Computed values

MS-PBEl gives GeLaPRu$_2$ (space group I4mm) a DOS near E$_F$ (about ±0.2 eV) of 0.426 states/eV per atom.

PBEsol gives zinc-blende CdTe (space group F-43m) (+4.5% uniaxial strain along [110]) a min. optical phonon freq. at Γ (imag. as negative) of 135.0 cm-1.

OFR2 predicts that double perovskite strontium aluminum niobate has an average volume per atom of 11.7 Å^3/atom.

MACE-MPA-0+D3(BJ) (machine-learned potential) gives alpha-V2O5 (space group Pmmn) an average volume per atom of 13.1 Å^3/atom. When V2O5 (Pmmn) is measured, the volume is 12.91 Å³/atom (diffraction).